{"compound": "Li2HfO3", "space_group": "No. 15", "method": "r2SCAN", "hole self-trapping energy [eV]": 0.76, "depth of the self-trapped hole's level [eV]": 2.34}
{"compound": "BiAlO3", "space_group": "R-3", "method": "a fit to the RPA's screening (on r2SCAN's bands)", "inverse range of the screening [Å⁻¹]": 1.28}
{"compound": "Ti2Co9Al", "space_group": "No. 123", "method": "r2SCAN", "energy of formation [eV/atom]": -0.16}
{"compound": "CaZnWO5", "space_group": "No. 12", "method": "r2SCAN", "net moment [μB/atom]": 0.00}
{"compound": "Ca7Nb2O12", "space_group": "No. 13", "system": "(100) slab", "method": "r2SCAN", "remark": "may be polar", "surface energy [J/m2]": 1.70}
{"compound": "CeCo2Si2", "space_group": "No. 139", "method": "r2SCAN", "density [g/cm³]": 6.84, "energy above competing phases [meV/atom]": -75, "cohesive energy [eV/atom]": 5.25, "states at Fermi level [per eV per atom]": 0.87}
{"compound": "W8Al", "space_group": "No. 139", "method": "r2SCAN", "net moment [μB/atom]": 0.00}
{"compound": "NiGe2", "space_group": "No. 63", "method": "r2SCAN", "energy of formation [eV/atom]": 0.09}
{"compound": "PO2", "space_group": "Pnma", "method": "HSE06+D3", "volume [Å³/atom]": 12.0}
{"compound": "fluorite-type MgF2", "space_group": "No. 225", "method": "TDDFT on the F centre (PBE0, in an embedded cluster)", "mean energy of the F centre's absorption band by TDDFT [eV]": 4.32, "photon energy of the lowest part of the F centre's band by TDDFT [eV]": 4.32, "splitting of the F centre's band by TDDFT [eV]": 0.00}
{"compound": "Zr2Nb3AlGeSi2", "space_group": "No. 4", "method": "r2SCAN", "energy of formation [eV/atom]": -0.79}
{"compound": "ScZrRuCu", "space_group": "P4/nmm", "system": "compare: mixture", "method": "RPBE against the same mixture relaxed again", "energy in RPBE above the mixture of its competing phases [meV per atom]": 49}
{"compound": "Ca3Y2Si3O12", "space_group": "No. 230", "method": "HSE06", "computed band gap [eV]": 5.67}
{"compound": "Bi6IrO12", "space_group": "No. 148", "method": "r2SCAN", "shear modulus [GPa]": 26, "Young's modulus [GPa]": 71}
{"compound": "C15 HfMo2", "system": "(211) slab", "method": "r2SCAN", "work function [eV]": 3.89}
{"compound": "IrAsTe", "space_group": "No. 198", "method": "r2SCAN", "electronic permittivity by r2SCAN": 16.91}
{"compound": "InAl7Sb8", "space_group": "C2", "system": "interstitial H", "method": "r2SCAN+rVV10, against HSE06's band edges", "defect's deepest level, from the nearer band edge [eV]": 0.50, "defect's donor level, below the conduction-band bottom [eV]": 1.20, "defect's acceptor level, above the valence-band top [eV]": 0.50, "formation energy of interstitial H⁺ at the valence-band top [eV]": 1.39}
{"compound": "Rb2Ni9In11", "space_group": "No. 166", "method": "r2SCAN+rVV10", "net moment [μB/atom]": 0.00}
{"compound": "NaScSi2O6 pyroxene", "method": "HSE06", "computed band gap [eV]": 7.07}
{"compound": "Ti17S18", "space_group": "No. 5", "method": "r2SCAN", "volume [Å³/atom]": 15.3}
{"compound": "RaAg2SiS4", "space_group": "No. 152", "method": "HSE06", "computed least direct gap [eV]": 2.97, "computed band gap with spin-orbit coupling [eV]": 2.79, "density [g/cm³]": 5.05, "energy above competing phases [meV/atom]": -41}
{"compound": "Cs6K3Al3H4F14", "space_group": "Immm", "method": "r2SCAN", "bulk modulus [GPa]": 37}
{"compound": "TbGeSe3", "space_group": "No. 14", "system": "(100) slab", "method": "r2SCAN+D4", "remark": "4f levels left out", "ionization energy [eV]": 5.92}
{"compound": "PrYPt", "space_group": "No. 62", "method": "PBEsol", "density [g/cm³]": 9.23, "states at Fermi level [per eV per atom]": 0.87}
{"compound": "FeIrO4", "space_group": "No. 65", "method": "r2SCAN", "net moment [μB/atom]": 0.52}
{"compound": "Mn2Fe7Si3", "space_group": "P3m1", "system": "(10-14) surface", "method": "RPBE", "remark": "on the second side of (10−14), next to Fe and Mn", "barrier to splitting adsorbed N2 in RPBE [eV]": 1.39, "barrier to splitting gaseous N2 in RPBE [eV]": 1.03, "transition-state energy for splitting N2 in RPBE [eV]": 1.03}
{"compound": "Zr3In2N2", "space_group": "P63/mmc", "method": "r2SCAN", "energy of formation [eV/atom]": -1.15}
{"compound": "EuCu11SiO4(PO4)3", "space_group": "No. 8", "method": "r2SCANh", "remark": "the magnetic order is undecided", "largest atomic moment [μB]": 6.71, "magnetisation [T]": 0.21}
{"compound": "Cd2V2O7", "space_group": "No. 227", "method": "r2SCAN+U", "volume [Å³/atom]": 11.1, "lab value": "Cd2V2O7 (P-1): volume 12.79 Å³/atom (296 K, diffraction)"}
{"compound": "MgRu4Os2Al2Si7", "space_group": "No. 2", "method": "r2SCAN", "net moment [μB/atom]": 0.00}
{"compound": "BiP7", "space_group": "No. 198", "method": "r2SCAN", "density [g/cm³]": 3.03, "cohesive energy [eV/atom]": 3.23}
{"compound": "SrNbO3", "space_group": "P-1", "method": "r2SCAN", "density [g/cm³]": 5.30, "energy above competing phases [meV/atom]": 157, "cohesive energy [eV/atom]": 6.29}